First-principles data

* orthorhombic SnCu2S2Te (space group Imm2): r2SCAN meta-GGA formation energy -0.3 eV atom⁻¹
* orthorhombic Fe2Ni3Co5 (space group Amm2): r2SCAN meta-GGA total magnetic moment per atom 1.6 μB/atom
* tetragonal Hf7Ta (space group I4/mmm), at the lattice parameters of TaNb7: DFT (PBEsol) bulk modulus K 194 GPa
* C20H10N2 (space group P-1), at 1.5 GPa: HSE06+D3(BJ) (remark: doubtful: the cell isn't fully relaxed) volume per atom 9 A^3/atom [expt.: C20H10N2 (P-1) at ambient pressure: volume 10.24 Å³/atom (100 K, diffraction)]
* monoclinic Ru2LaKO6 (space group C2/m): DFT (PBEsol) volume per atom 17 A^3/atom
* cubic CdO (space group Fm-3m): DFT-LDA electronic density of states near the Fermi level (within about 0.2 eV) 0.218 states/eV per atom, mean carrier speed at the Fermi energy 2.323 10⁵ m/s
* tetragonal Al2GaZr (space group P4/mmm): HSEsol+SOC volume per atom 17 A^3/atom
* orthorhombic BiTaLi6O8 (space group Fmm2): r2SCAN+SOC effective mass of electrons 1.09 mₑ
* rhombohedral SnSr2I6 (space group R-3m), under 2 GPa: DFT-LDA theoretical lowest direct band-gap energy E_dir 1.917 eV
* tetragonal Nb3B2 (space group P4/mbm), biaxial ε∥ = +1.2%, (001) plane: r2SCAN meta-GGA volume per atom 13 A^3/atom
* Hf2AuNiCu2In2 (space group P-4m2): optPBE-vdW formation energy -0.3 eV atom⁻¹
* Co3AgCu4 (space group Pmm2): SevenNet-l3i5 (machine-learned potential) arithmetic mean of the Voigt and Reuss shear moduli 50.77 GPa, aggregate Young's modulus Y (VRH) 138.0 GPa, Poisson's ratio (Voigt–Reuss–Hill average) 0.359, polycrystalline longitudinal elastic wave velocity vl 5.035 km s⁻¹, isotropic aggregate VS 2.363 km s⁻¹, ΘD (elastic) 343.1 K
* rhombohedral SnAu3Mg4 (space group R-3m): MS-PBEl formation energy -0.5 eV atom⁻¹
* rhombohedral Mg3Be2Se2Te3 (space group R3m): B3LYP theoretical Eg 2.8 eV
* layered CrLiO2 (space group R-3m), uniaxial strain ε = +0.8% along [0001]: HSE03 (remark: not the ground state) theoretical Eg 3.8 eV
* orthorhombic NiMgGe2 (space group Cmcm): BLYP theoretical Eg 0.0 eV
* trigonal Mo2TiSe6 (space group P3m1), +1.8% [1-100]/[11-20] shear strain: rev-vdW-DF2 strain-induced change in total energy 1.090 meV/atom, σ_shear 0.960 GPa
* C8H4N2S2 (space group P21/c), at 6 GPa: HSE06+D3 effective mass of electrons 3.74 mₑ
* tetragonal NiPt2W3 (space group P4/mmm): HSE06 hybrid DFT electronic density of states near the Fermi level (within about 0.2 eV) 0.486 states/eV per atom, arithmetic mean of the Voigt and Reuss shear moduli 161.7 GPa, aggregate Young's modulus Y (VRH) 414.6 GPa, C11 670.5 GPa, C12 104.8 GPa, C13 197.2 GPa
* tetragonal AgPt4CoRu2 (space group P4/mmm): r2SCAN meta-GGA formation energy 0.1 eV atom⁻¹
* triclinic C4H10Te (space group P1): HSE06+BSE ground-state direct-exciton binding energy 1.018 eV
* tetragonal Fe4UC4 (space group I4/m): r2SCAN meta-GGA (remark: doubtful: the cell is unstable against strain in DFT) arithmetic mean of the Voigt and Reuss shear moduli 92.46 GPa, aggregate Young's modulus Y (VRH) 240.8 GPa, C11 331.8 GPa, C12 146.6 GPa, C13 147.8 GPa, C33 285.3 GPa
* tetragonal PuOI (space group P4/nmm): HSE06+D3(BJ) (remark: doubtful) theoretical Eg 1.9 eV
* YAlTa2O8 (space group P2): HSE06+BSE ground-state direct-exciton binding energy 0.784 eV, lowest bright exciton energy 4.769 eV, 589 nm reflectivity 13.88 %, n(589 nm) 2.188